DFT results

We ran GFN1-xTB (tight binding) on Ga$_2$Al$_4$PNAs$_4$ (Cm) (remark: without LO-TO splitting) and found that its highest Γ-point phonon frequency is 453 cm⁻¹. When α-anhydrous cadmium sulfate is calculated with DFT-LDA, the theoretical E$_g$ (direct) is 3.827 eV. We ran DSH on AlNbO$_4$ (F$\bar{4}$3m) (constrained to the GaNbO$_4$ lattice) and found that its theoretical energy gap is 9.3 eV. When BiSbO$_3$ (Pna2$_1$) is calculated with DFT-LDA, the electron effective mass is 0.56 m₀. When ordered Zn$_{0.5}$Hg$_{0.5}$S (Pmn2$_1$) ((001) plane strained biaxially by -0.75%) is calculated with GGA-PBEsol (remark: without LO-TO splitting), the highest Γ-point phonon frequency is 328 cm⁻¹. When MgZnSeTe (Cc) is calculated with BEEF-vdW, the electron effective mass is 0.14 m₀. We ran rVV10 on ordered NiTe$_{0.25}$S$_{0.75}$ (Pm) and found that its lowest optical phonon frequency at Γ (imaginary shown as negative) is 69.88 cm⁻¹. When 1T-MnSe$_2$ ((0001) plane strained biaxially by +0.75%) is calculated with r²SCAN, the theoretical energy gap is 0.0 eV. When TlSiS$_3$ (P$\bar{3}$1m) is calculated with HSE06+D3 (remark: without LO-TO splitting), the highest Γ-point phonon frequency is 559 cm⁻¹. We ran r²SCAN on Mg$_2$KGaS$_4$ (I$\bar{4}$2m) and found that its V/N is 23 Å³ per atom. When ordered Sn$_{0.125}$Si$_{0.875}$ (P$\bar{4}$m2) ((001) plane strained biaxially by -0.5%) is calculated with GFN1-xTB (tight binding) (remark: doubtful: the gap is so narrow that the bands may be crossed or inverted), the theoretical energy gap is 0.1 eV. When K$_4$CdAs$_2$ (R$\bar{3}$m) is calculated with DFT-LDA, the V/N is 35 Å³ per atom. Measurements on it find a volume of 38.42 Å³/atom (diffraction). When wurtzite MgTe (P6$_3$mc) (external pressure of 1 GPa) is calculated with PET-MAD-S 1.6+D3(BJ) (machine-learned potential), the direction-averaged lattice contribution to the thermal conductivity at room temperature is 10.55 W/m-K, the in-plane (⊥ c) lattice thermal conductivity at room temperature is 9.868 W/m-K, the lattice thermal conductivity κ$_L$ along c at room temperature is 11.90 W/m-K and the directionally averaged lattice thermal conductivity at room temperature without isotope scattering is 10.93 W/m-K. We ran vdW-DF-cx on MgFe$_2$SiP (I4mm) and found that its DOS near E$_F$ (about ±0.2 eV) is 0.751 states/eV per atom. When ordered Sn$_{0.3}$Ge$_{0.6}$Si$_{0.1}$ (R3m) is calculated with GGA-PBEsol, the theoretical energy gap is 0.0 eV. When RbAlSe$_2$ (I4/mcm) is calculated with DFT-LDA, the harmonic mean of the directional hole effective masses is 0.587 m₀. We ran GGA-PBEsol on tetragonal LaVO$_4$ ([001] axis strained uniaxially by +1%) and found that its V/N is 15 Å³ per atom. Measurements on unstrained LaVO4 (P21/c) find a volume of 13.91 Å³/atom (diffraction). When ThOsH$_6$ (R$\bar{3}$m) (external pressure of 6 GPa) is calculated with PBEsol0, the theoretical energy gap is 3.9 eV. When Be$_3$CdTe$_4$ (P$\bar{4}$3m) is calculated with AM05, the V/N is 25 Å³ per atom. We ran GGA-PBEsol on Fe$_2$Co (I4/mmm) (external pressure of 12 GPa) and found that its lowest optical phonon frequency at Γ (imaginary shown as negative) is 267.2 cm⁻¹. When Li$_2$NaInCl$_6$ (R3) is calculated with DD-r2SCANH, the theoretical E$_g$ (direct) is 7.024 eV. We ran HSEsol on Nb4MoC2N3 (P-6m2) and found that its DOS near E$_F$ (about ±0.2 eV) is 0.281 states/eV per atom. When SrCO$_3$ (Imm2) is calculated with DFT-LDA, the heat of formation is -2.6 eV/atom. Measurements on SrCO3 (Pnma) find a formation enthalpy of -2.5291 eV/atom (298 K). When Ba$_2$AlNbO$_6$ (Fm$\bar{3}$m) is calculated with HSE, the theoretical E$_g$ (direct) is 4.497 eV. When TiTaGaAl (Pmmm) is calculated with MACE-MPA-0 (machine-learned potential), the V/N is 16 Å³ per atom. When Rb$_5$NaC$_2$O$_6$F$_2$ (Pm) is calculated with r²SCAN, the electron effective mass is 0.60 m₀. We ran r²SCAN on Ge$_5$SSe$_2$Te$_2$ (R3m) and found that its V/N is 25 Å³ per atom. We ran GGA-PBEsol on Sc$_2$O$_2$Se (P$\bar{3}$m1) ([0001] axis strained uniaxially by -1%) and found that its total energy per atom referenced to zero strain is 0.897 meV atom⁻¹ and its uniaxial stress (tension positive) is -1.921 GPa. We ran G0W0+BSE on Sr3Ti2ZrO9 (P-3m1) (-1.2% biaxial strain in the (0001) plane) and found that its binding energy of the lowest zero-momentum exciton is 0.545 eV, its excitation energy of the lowest-lying bright excitonic state is 3.993 eV and its n$_{BSE}$(589 nm) is 2.225. When HfNiCu (I4mm) is calculated with HSE, the V/N is 15 Å³ per atom. When AgAsO$_3$ (C2/m) is calculated with r²SCAN, the V/N is 12 Å³ per atom. Experiment gives AgAsO3 (Pca21) a volume of 13.57 Å³/atom (diffraction). We ran r²SCAN on La$_4$NiIr$_3$ (Pm) and found that its theoretical energy gap is 0.0 eV.